When Cd3HgTe4 (space group Pm) is calculated with r²SCAN (remark: without LO-TO splitting), the highest zone-center phonon frequency is 149 cm-1.

We ran r²SCAN on orthorhombic BaSrI2Br2 (space group Pmn21) and found that its mean distance from Sr to its 9 nearest neighbours is 3.435 Å.

When tetragonal MoCr7 (space group I4/mmm) (-1% biaxial strain in the (001) plane) is calculated with HSE, the volume is 11.5 Å³/atom.

We ran PBEsol+D3 on BiPTe2I2 (space group Pm) and found that its formation energy is -0.30 eV/atom.

When SiO2 (space group Pnma) is calculated with SevenNet-0 (machine-learned potential), the volume is 8.8 Å³/atom. Experimentally, SiO2 (P3221) has a volume of 12.54 Å³/atom (diffraction).

When tetragonal Ba4MgZn3Ge4 (space group I-42m) is calculated with GGA-PBEsol, the longitudinal speed of sound in a polycrystal is 3.487 km/s, the transverse speed of sound in a polycrystal is 2.092 km/s and the elastic Debye temperature is 232.9 K.

When orthorhombic Rb2InGaH4 (space group Amm2) is calculated with r²SCAN+D4 (remark: doubtful), the hole mass (harmonic mean over directions) is 0.269 m_e.

We ran GGA-PBEsol on AlIn3AsBi3 (space group Pmm2) and found that its bulk modulus is 41 GPa.

We ran LDA on L21 TaFe2Al (at 4 GPa) and found that its volume is 12.0 Å³/atom.

We ran PET-OMAD-S (machine-learned potential) on trigonal RbMgInBr6 (space group P312) and found that its shear modulus (Hill average) is 6.98 GPa, its Young's modulus (Hill average) is 18.21 GPa, its elastic constant C11 is 30.39 GPa, its elastic constant C12 is 13.50 GPa, its elastic constant C13 is 7.23 GPa and its elastic constant C33 is 24.67 GPa.

We ran GGA-PBEsol on YScAl2N4 (space group C2/m) (+2.4% biaxial strain in the (010) plane, other dimensions held) (remark: without LO-TO splitting) and found that its highest zone-center phonon frequency is 636 cm-1.

We ran r²SCAN on monoclinic ordered Sn0.375Ge0.25Si0.375 (space group Cm) and found that its volume is 26.0 Å³/atom.

We ran evGW0@r²SCAN on tetragonal Ga7NP6 (space group I-4m2) and found that its theoretical band gap is 1.74 eV.

We ran GGA-PBEsol on rhombohedral Ba4N2FCl (space group R-3m) and found that its lowest optical phonon at the zone centre (negative if imaginary) is 22.07 cm⁻¹.

When monoclinic SrCaPb2TeSe3 (space group Pm) is calculated with GGA-PBEsol, the formation energy is -1.19 eV/atom.

We ran DD-RSH-CAM on monoclinic Cs2BaSn2Te4 (space group C2/m) and found that its theoretical band gap is 1.28 eV.

When trigonal HfZrS2Te2 (space group P-3m1) (+1.5% biaxial strain in the (0001) plane, other dimensions held) is calculated with r²SCAN+rVV10 (remark: doubtful), the energy relative to the unstrained cell is 4.695 meV/atom.

When NbRhGe (space group F-43m) is calculated with GGA-PBEsol, the hole mass (harmonic mean over directions) is 0.403 m_e, the shear modulus (Hill average) is 74.76 GPa, the Young's modulus (Hill average) is 198.5 GPa, the elastic constant C11 is 265.1 GPa and the elastic constant C12 is 155.2 GPa.

When Pt4Si3Ge (space group Pm) is calculated with r²SCAN+SOC, the formation energy is -0.60 eV/atom.

We ran r²SCAN+SOC on tetragonal FeCo2AlC (space group P4/mmm) (-2% biaxial strain in the (100) plane) and found that its theoretical band gap is 0.00 eV.

We ran r²SCAN on YIn2GaN4 (space group Pmm2) and found that its formation energy is -0.57 eV/atom.

We ran PET-MAD-S 1.6 (machine-learned potential) on cubic CsRbO (space group F-43m) and found that its lowest optical phonon at the zone centre (negative if imaginary) is 99.30 cm⁻¹.

When hexagonal La2GaAl2Ge (space group P-6m2) (+1% biaxial strain in the (0001) plane) is calculated with r²SCAN, the lattice constant a is 4.362 Å, the lattice constant c is 8.894 Å, the density is 5.371 g/cm³, the mean distance to the nearest neighbour is 2.799 Å, the shortest distance from Ga to its first shell of neighbours is 2.519 Å and the longest distance from Ga to its first shell of neighbours is 2.519 Å.

We ran MACE-MPA-0+D3(BJ) (machine-learned potential) on tetragonal Lu2TaNbO8 (space group I-4) and found that its highest zone-centre vibration of the computed cell is 784.8 cm⁻¹.